At the PET-OMAD-S (machine-learned potential) level, Ti6ZnSn (P-6m2) (-0.5% biaxial strain in the (11-20) plane) shows an E<sub>strain</sub> of 0.654 meV atom⁻¹ and an average of the two in-plane principal stresses (tension taken as positive) of -1.050 GPa.
At the DFT (r2SCAN) level, Al6P5As (Cm) shows an E<sub>f</sub> of -0.73 eV/atom.
At the HSE06@PBE level, W<sub>2</sub>Mo<sub>2</sub>Se<sub>3</sub>Te<sub>5</sub> (P3m1) (-1% uniaxial strain along [0001]) shows a calculated E<sub>gap</sub> of 0.92 eV.
According to SevenNet-l3i5 (machine-learned potential), Pd<sub>2</sub>Ni<sub>2</sub>GeSi (P-6) has an E<sub>f</sub> of -0.55 eV/atom.
At the DFT (PBE) level, Li<sub>2</sub>Pd (R3m) shows a cell volume per atom of 15.8 A^3/atom. When Li2Pd (P6/mmm) is measured, the volume is 14.02 Å³/atom (diffraction).
At the hybrid DFT (HSE06) level, YSc<sub>4</sub>AlN<sub>6</sub> (C2) shows a calculated E<sub>gap</sub> of 1.32 eV.
At the DFT (PBEsol) level, H2Hg2SiO5 (Imm2) shows a m<sub>e</sub>* of 0.31 m_e.
According to DFT (PBEsol), LiAuTa2O6 (R3) (remark: doubtful: it includes the strain energy of another functional's geometry) has an E<sub>f</sub> of -2.22 eV/atom.
According to DFT (LDA), Cd<sub>3</sub>NiO<sub>4</sub> (I4mm) (remark: doubtful) has a N(E) within ~0.2 eV of E<sub>F</sub> of 0.169 states/eV per atom.
At the DFT (LDA) level, a 2D sheet of Sb<sub>2</sub>SeTe<sub>2</sub> (remark: doubtful) shows an ionisation energy of 5.57 eV.
According to DFT (r2SCAN), In<sub>2</sub>GaAsSb<sub>2</sub> (P3m1) (+2% uniaxial strain along [1-100]) has a cell volume per atom of 31.2 A^3/atom.
According to hybrid DFT (HSE06), CuZn<sub>3</sub>O<sub>4</sub> (C2/m) (-0.5% biaxial strain in the (001) plane) has a largest local magnetic moment (spin contribution) of 0.733 μ_B.
According to DFT (PBEsol), EuSn<sub>3</sub> (P4/mmm) has a N(E) within ~0.4 eV of E<sub>F</sub> of 0.780 states/eV per atom and a largest local magnetic moment (spin contribution) of 6.512 μ_B.
According to DFT (PBE), InGa<sub>3</sub>N<sub>4</sub> (P3m1) (-0.8% uniaxial strain along [0001]) has a cell volume per atom of 12.8 A^3/atom.
According to MACE-MPA-0 (machine-learned potential), Ta<sub>2</sub>NbVO<sub>10</sub> (Pm) (at 1.5 GPa) has a cell volume per atom of 13.8 A^3/atom.
At the DFT (LDA) level, ZrSiO<sub>4</sub> (zirconium silicate) (I4<sub>1</sub>md) shows a min. optical phonon freq. at Γ (imag. as negative) of -124.6 cm^-1, an average ε<sub>∞</sub> of 4.621, a long-wavelength refractive index n<sub>∞</sub> averaged over polarisation directions of 2.150 and a refractive index difference n<sub>e</sub> − n<sub>o</sub> of 0.049. As measured, ZrSiO4 (zircon, I41/amd) has an electronic permittivity of 3.84 (above 10^12 Hz), a refractive index of 1.923 (at 589 nm, approximate) and a size of the birefringence of 0.059 (at 589 nm).